Simulation summary

Task: estimate the DFT (PBEsol) result for FeSi in Pm-3m (+1% biaxial strain in the (111) plane).
Answer: lowest optical phonon at the zone centre (negative if imaginary) 302.0 cm⁻¹

Task: estimate the MS-B86bl result for Mg4CuGa in I422 (+3% equibiaxial strain in (100)).
Answer: volume 19.7 Å³/atom

Task: estimate the hybrid DFT (HSE06) result for C15 NbCr2 in Fd-3m (+2.4% uniaxial strain along [110], other dimensions held).
Answer: calculated band gap 0.00 eV

Q: What does GFN1-xTB (tight binding) give for Ge3C in R-3m?
A: The bulk modulus is 97 GPa.

Task: estimate the hybrid DFT (HSE06) result for Hg6S5Se in P31m.
Answer: calculated band gap 0.37 eV

Task: estimate the DFT (LDA) result for Be2Br3I in P1.
Answer: calculated band gap 4.46 eV

Task: estimate the MS0 result for Be4IrAl in F-43m.
Answer: calculated smallest direct gap 1.265 eV

Q: What does DFT (PBEsol) give for Zr2AlN in R3m?
A: The formation energy is -1.18 eV/atom.

Task: estimate the DFT (LDA) result for inverse Heusler Fe2CoGe.
Answer: magnetic moment 1.31 μB/atom
Measurements on it find a saturation moment per atom of 1.25 μB (polycrystal, 5 K, SQUID magnetometry at 5 T).

Q: What does DFT (PBEsol) give for Ca2NiPtGa in Imm2 (at 6 GPa) (remark: without LO-TO splitting)?
A: The highest zone-center phonon is 258 cm-1.

Task: estimate the r2SCAN+SOC result for fergusonite lutetium tantalate in C2/c.
Answer: volume 11.8 Å³/atom
When LuTaO4 (P2/c) is measured, the volume is 11.92 Å³/atom (diffraction).

Task: estimate the DFT (PBEsol) result for K2LiTlI4 in P2/m.
Answer: volume 38.4 Å³/atom

Q: What does DFT (PBEsol) give for Ta3MoSi2 in Fmm2?
A: The formation energy is -0.53 eV/atom.

Q: What does hybrid DFT (HSE06) give for AuBGeO4 in I-4?
A: The formation energy is -1.43 eV/atom.

Task: estimate the DFT (PBEsol) result for monoclinic zirconium molybdate in C2/c (uniaxial strain ∥ [100]: -2%).
Answer: energy relative to the unstrained cell 1.422 meV/atom and uniaxial stress, positive in tension -1.667 GPa

Q: What does vdW-DF-cx give for Ga3PAs2 in I-4m2 (+1.2% biaxial strain in the (001) plane)?
A: The energy relative to the unstrained cell is 2.364 meV/atom and the mean in-plane stress, positive in tension is 1.324 GPa.

Q: What does DFT (PBEsol) give for La4Ni2Zn2BC in I4/mmm (remark: without LO-TO splitting)?
A: The highest zone-center phonon is 779 cm-1.

Q: What does DFT (LDA) give for Sr4TeS3 in Pm-3m?
A: The hole mass (harmonic mean over directions) is 0.416 m_e.

Q: What does MACE-MPA-0 (machine-learned potential) give for HfRuIrAl in F-43m (uniaxial strain ∥ [111]: +1%)?
A: The lowest optical phonon at the zone centre (negative if imaginary) is 153.9 cm⁻¹.

Task: estimate the mTASK result for Ca3Bi2Se6 in R-3m.
Answer: hole mass (harmonic mean over directions) 0.689 m_e

Task: estimate the PET-MAD-S 1.6 (machine-learned potential) result for Pd4SnBi in F-43m.
Answer: lowest optical phonon at the zone centre (negative if imaginary) -91.85 cm⁻¹

Task: estimate the optB88-vdW result for Mg3Ti2Ru in P4/mmm (at the lattice parameters of Mg3Sc2Ru).
Answer: density of states within about 0.2 eV of the Fermi level 1.112 states/eV per atom

Q: What does r2SCAN+SOC give for BaCu2P4 in I4/mmm?
A: The volume is 19.0 Å³/atom.

Q: What does DFT (r2SCAN) give for B2 nickel monoaluminide?
A: The density of states within about 0.4 eV of the Fermi level is 0.430 states/eV per atom, the shear modulus (Hill average) is 86.23 GPa, the Young's modulus (Hill average) is 222.7 GPa, the elastic constant C11 is 237.6 GPa, the elastic constant C12 is 147.8 GPa and the elastic constant C44 is 133.3 GPa.
In the lab, it shows a shear modulus of 76 GPa, a Young's modulus of 206 GPa (B2), a C11 of 199 GPa, a C12 of 135.4 GPa (single crystal) and a C44 of 112 GPa (B2, single crystal, 298 K).